AlB2N3 (P63mc), +0.5% biaxial strain in the (0001) plane / LDA / strain-induced change in total energy: 0.722 meV atom⁻¹ / mean in-plane stress σ∥ (positive = tensile): 3.523 GPa
ZrPtS4 (C2/m), +0.8% uniaxial strain along [001] / rVV10 (remark: without LO-TO splitting) / highest Γ-point phonon frequency: 329 1/cm
CSi3 (P-4m2) / PET-MAD-S 1.6 (machine-learned potential) / Hill shear modulus: 78.48 GPa / VRH Young's modulus: 195.1 GPa / elastic constant C11: 183.8 GPa / elastic constant C12: 68.50 GPa / elastic constant C13: 98.82 GPa / elastic constant C33: 273.4 GPa
ordered Ta₁.₅Nb₁.₅Sn (R32), lattice fixed to that of Ta₃Nb₃Ge₂ / LAK / mean density of states in a window of roughly ±0.2 eV centred on EF: 1.112 states/eV per atom
B₂NAs (Cmm2) / r²SCAN / calculated lowest direct band-gap energy E_dir: 0.656 eV
Na₂NI (P6̄m2) / PET-MAD-S 1.6 (machine-learned potential) / formation energy: -0.73 eV atom⁻¹
ordered Cd₀.₅Mg₀.₅Te (P3m1) / PBE+D3(BJ) / volume: 33.6 Å^3/atom
Na (P63/mmc) / r2SCAN+D3(BJ) / mean density of states in a window of roughly ±0.2 eV centred on EF: 0.445 states/eV per atom / Fermi velocity averaged over the Fermi surface: 11.03 10⁵ m/s
ordered EuHf₀.₇₅Ti₀.₂₅O₃ (P4/mmm) / PBE+U / lattice parameter along the a axis: 4.101 Å / length of lattice vector c: 16.32 Å
ordered Pd₂Ge₀.₅Si₀.₅ (P6̄m2), under 4.5 GPa pressure / PBEsol / mean density of states in a window of roughly ±0.2 eV centred on EF: 0.493 states/eV per atom
B₂AlP₂As (P3m1) / GW (G₀W₀@PBE) / calculated lowest direct band-gap energy E_dir: 2.344 eV
α-GaN / LDA / average electron effective mass: 0.18 m₀; vs experiment: electron mass 0.22 m_e (300 K, experimental literature value)
WReS₄, atomically thin sheet / LDA / mean density of states in a window of roughly ±0.2 eV centred on EF: 0.484 states/eV per atom
Cs2PtC2 (P-3m1) / PBEsol (remark: doubtful) / directional harmonic mean hole mass ⟨1/mh*⟩⁻¹: 0.379 m₀
Ni₃Sn₂Bi₂ (Cm), uniaxial ε_[100] = +2%, ε⊥ = 0 / PBE / average nearest-neighbor distance: 2.664 Å / shortest bond length from Ni to its first coordination sphere: 2.581 Å / longest Ni bond length in the first coordination shell: 3.268 Å
BaAl₂ZrS₆ (I4̄2m) / SevenNet-l3i5 (machine-learned potential) / wavenumber of the lowest-lying optical phonon at the Brillouin zone centre (negative if imaginary): -219.1 1/cm